Simulation summary

| Compound | Symmetry | Case | measured | Theory | Remark | Computed E_gap [eV] |
|---|---|---|---|---|---|---|
| sodium bismuth selenide NaBiSe2 | Fd-3m, #227 | - | - | r²SCAN | - | 1.73 |
| cadmium scandium tin oxide CdSc2SnO6 | P-3m1, #164 | - | - | r²SCAN+D3(BJ) | - | 0.85 |
| cobalt(II) selenide | P63/mmc, #194 | -2.4% uniaxial strain along [0001] | - | r²SCAN | - | 0.00 |
| AlGaB2N4 | Cm, #8 | +3% uniaxial strain along [001] | - | GW (G0W0 from PBEsol) | - | 4.98 |
| CaF2 | Fm-3m | +3% uniaxial strain along [001], other dimensions held | unstrained CaF2 (Fm-3m): band gap 12.6 eV | HSE06@PBE | - | 9.24 |
| hafnium tin oxide HfSnO4 | Pmmn, #59 | - | - | DFT-LDA | - | 1.65 |
| boron phosphide | R-3m, #166 | - | BP (adamantine, F-43m): band gap 2.0 eV (300 K) | DFT-LDA | - | 0.69 |
| In4GaAs2Bi3 | I-4m2, #119 | - | - | r²SCAN | - | 0.00 |
| In4Te2SeS | Cm | -0.75% biaxial strain in the (100) plane | - | HSE06@PBE | - | 0.79 |
| lead bromide | - | 2D sheet, +1.2% biaxial strain in its plane | - | BLYP | - | 2.71 |
| titanium nitride | - | on the lattice of InN | unstrained TiN (rock-salt (B1), Fm-3m): band gap 0 eV (a metal, no gap) | revPBE | - | 0.00 |
| ScGe2SbTe5 | P3m1, #156 | -1.5% biaxial strain in the (0001) plane | - | DFT-LDA | - | 0.35 |
| GaS | - | sheet | - | GGA-PBEsol | - | 2.19 |
| lanthanum aluminum tantalum sulfide LaAlTa2S8 | Cm, #8 | -3% biaxial strain in the (001) plane | - | r²SCAN | - | 1.11 |
| calcium gallium hydride CaGa2H2 | P-3m1, #164 | - | - | LAK | - | 0.00 |
| germanium telluride | Fm-3m, #225 | on the lattice of MnTe | unstrained GeTe (R3m): optical gap 0.8 eV (crystalline, approximate absorption edge, probably Burstein-shifted above the true gap) | HSE | - | 0.00 |
| BAs | P3m1 | - | BAs (zincblende, F-43m): band gap 1.83 eV (single crystal, UV-Vis transmission) | r²SCAN+rVV10 | - | 0.73 |
| potassium lanthanum titanium oxide KLaTi2O6 | P4/mmm, #123 | - | - | HSE | - | 3.41 |
| In2PAs | R3m, #160 | +2.4% biaxial strain in the (11-20) plane | - | GGA-PBE | - | 0.00 |
| AgLa3SiS7 | P63, #173 | -0.75% uniaxial strain along [0001] | - | HSE | - | 2.81 |
| strontium titanium lead oxide Sr2TiPbO6 | I4/m, #87 | - | - | GW (G0W0 from PBE) | - | 2.55 |
| Cu-Al compound Cu3Al | P4/mmm, #123 | -4.5% uniaxial strain along [001], other dimensions held | - | GGA-PBE | - | 0.00 |
| Hf3SSe5 | R3 | +0.5% biaxial strain in the (0001) plane | - | rev-vdW-DF2 | - | 0.48 |
| vanadium tin oxide VSnO4 | Cmmm, #65 | at 3 GPa | - | GGA-PBE | - | 0.00 |
| monoclinic hafnium oxide | P21/c, #14 | -2% uniaxial strain along [010] | unstrained HfO2 (monoclinic, P21/c): band gap 5.8 eV | HSE06@PBE | - | 5.91 |
| Al2O3 | R3m | - | Al2O3 (phase not stated): band gap 8.7 eV | r²SCAN | - | 4.95 |
| indium gallium aluminum nitride InGaAl4N6 | P3m1, #156 | - | - | GGA-PBEsol | - | 1.42 |
| LiSbS2 | R-3m | on the lattice of LiSbSe2 | - | HSE06@PBE | - | 1.47 |
| Cs2TiBrI5 | I4mm | - | - | vdW-DF | - | 0.82 |
| Zn3B2Ge3C2 | P-6m2, #187 | on the lattice of Hg3B2Ge3C2 | - | optB86b-vdW | - | 0.00 |
| barium calcium magnesium phosphide BaCaMg4P4 | P2/m, #10 | +2% biaxial strain in the (100) plane | - | HSE06@PBE | - | 1.91 |
| GeSi3 | Fmm2 | - | - | GGA-PBE | doubtful: the gap is so narrow that the bands may be crossed or inverted | 0.12 |